B6N5As [R32, No. 155], at 4.5 GPa by rev-vdW-DF2 => lattice constant a 4.604 Å, lattice constant c 18.16 Å, density 3.134 g/cm³, mean distance to the nearest neighbour 1.507 Å
CdTeMoO6, sheet by r2SCAN => electron affinity 4.74 eV
Ti5CN4 [C2/m, No. 12], -1% biaxial strain in the (001) plane by MACE-MPA-0 (machine-learned potential) => volume 9.5 Å³/atom
La2Ni8AlGa [P-6m2] by PBEsol => lattice constant a 5.113 Å, lattice constant c 7.654 Å, density 8.089 g/cm³, mean distance to the nearest neighbour 2.498 Å, shortest distance from Ga to its first shell of neighbours 2.433 Å, longest distance from Ga to its first shell of neighbours 2.433 Å
Al5P3As2 [R3m, No. 160], +2% uniaxial strain along [0001] by TPSS => calculated band gap 1.30 eV
Au3Ga [Pm-3m, No. 221] by PBEsol => density of states within about 0.2 eV of the Fermi level 0.372 states/eV per atom, mean Fermi velocity 9.055 10⁵ m/s, shear modulus (Hill average) 11.88 GPa, Young's modulus (Hill average) 34.72 GPa, elastic constant C11 159.8 GPa, elastic constant C12 141.5 GPa
TiHf2C2N [I4mm, No. 107] by PBEsol => density of states within about 0.2 eV of the Fermi level 0.226 states/eV per atom
SnSi3Ge4 [Pm, No. 6] by SCAN (remark: doubtful: it includes the strain energy of another functional's geometry) => energy relative to the Cm order with 42% unlike pairs -5.932 meV/atom
tiemannite (HgSe) by PBEsol => volume 29.5 Å³/atom; vs experiment: volume = 27.98 Å³/atom (diffraction)
B20 RuSi by r²SCAN+rVV10 => volume 12.9 Å³/atom
Y3TlZnP4 [P-43m, No. 215] by PBE => mean electron mass 0.67 m_e
W3MoS8 [Imm2, No. 44] by GFN1-xTB (tight binding) => calculated band gap 1.42 eV; vs experiment: Mo0.25W0.75S2 (alloy, P63/mmc): band gap = 2.27 eV (1 layer, 300 K, scanning tunnelling spectroscopy)
Eu3GaO [Pm-3m, No. 221], +1.5% uniaxial strain along [111] by PBE => largest spin moment on one atom 6.595 μB, energy relative to the unstrained cell 1.115 meV/atom, uniaxial stress, positive in tension 1.081 GPa
HfSi [Pnma, No. 62], on the lattice of PtSi by LDA => calculated band gap 0.00 eV
HgBr2 [P4_2/nmc, No. 137], -3% biaxial strain in the (001) plane by LDA (remark: without LO-TO splitting) => top optical phonon 179 cm-1
NbTi3O8 [C2/m, No. 12] by MACE-MPA-0 (machine-learned potential) => volume 11.2 Å³/atom
Ti2GeSiO8 [C2/m, No. 12] by SevenNet-0 (machine-learned potential) => shear modulus (Hill average) 120.4 GPa, Young's modulus (Hill average) 303.4 GPa, Poisson's ratio (Hill average) 0.260, longitudinal speed of sound in a polycrystal 8.992 km/s, transverse speed of sound in a polycrystal 5.122 km/s, elastic Debye temperature 792.5 K
AgNiCu2 [R-3m, No. 166] by MACE-MPA-0 (machine-learned potential) => shear modulus (Hill average) 44.03 GPa, Young's modulus (Hill average) 118.0 GPa, elastic constant C11 200.1 GPa, elastic constant C12 96.81 GPa, elastic constant C13 76.86 GPa, elastic constant C33 207.7 GPa
ZrGeSiN4 [Cm, No. 8] by r2SCAN => energy of formation -0.72 eV/atom
Ta2NbCrN4 [P3m1, No. 156] by PBE (remark: doubtful) => volume 12.5 Å³/atom
Al4TeSeS2 [P3m1, No. 156] by r²SCAN+D3(BJ) => mean electron mass 0.71 m_e
Cd2SeTe [R3m, No. 160], +3% biaxial strain in the (0001) plane, other dimensions held by PBEsol => mean distance to the nearest neighbour 2.729 Å, shortest distance from Te to its first shell of neighbours 2.827 Å, longest distance from Te to its first shell of neighbours 2.848 Å
LuYIr6B4 [P6/mmm, No. 191] by PBEsol => density of states within about 0.4 eV of the Fermi level 0.346 states/eV per atom
SnSb2Te4, sheet, +2.4% biaxial strain in its plane by PBE => mean distance to the nearest neighbour 3.104 Å, height between the outermost atoms 10.88 Å, shortest distance from Sn to its first shell of neighbours 3.189 Å, longest distance from Sn to its first shell of neighbours 3.189 Å